DFT results

- Sm4MnFe3O12 [P21/c]: a study of an altermagnet's splitting in HSE06 (with r²SCAN's k-mesh correction) (remark: from a coarse k-mesh) average altermagnetic spin splitting (HSE06) 0.140 eV
- MnAsTe [P21/c]: r²SCAN formation enthalpy -0.30 eV per atom
- Sr2CoO4 [C2/m]: a learned potential, which relaxed it where DFT didn't volume of the structure optimised with an ML potential alone 14.68 Å^3/atom, MLIP formation energy of the MLIP-relaxed structure -2.281 eV per atom, energy above the hull after geometry optimization with a machine-learning force field alone 62 meV/atom
- potassium tellurite [Cm]: HSE atomic volume 20.8 Å^3/atom; vs experiment: K2TeO3 (P-3): volume 20.11 Å³/atom (diffraction)
- Na2PtH4 [P4/mmm]: r²SCAN net magnetization 0.00 Bohr magnetons per atom
- K3CrOF5 [P-1]: r²SCAN+U formation enthalpy -2.80 eV per atom
- OsTa5Se3 [Pmmn]: r²SCAN+rVV10 atomic volume 18.6 Å^3/atom
- CsZnBr3 [Pm-3m]: r²SCAN+rVV10 net magnetization 0.00 Bohr magnetons per atom
- Y2HfO5 [C2/c]: HSE formation enthalpy -3.65 eV per atom
- KMn2SbO [I4mm]: r²SCAN atomic volume 22.2 Å^3/atom
- Ba2BiAt [I41/amd]: HSE computed minimum direct energy gap 1.07 eV
- Rb2Sr(O2)2 [I-42d]: r²SCAN ε_elec from r2SCAN 2.66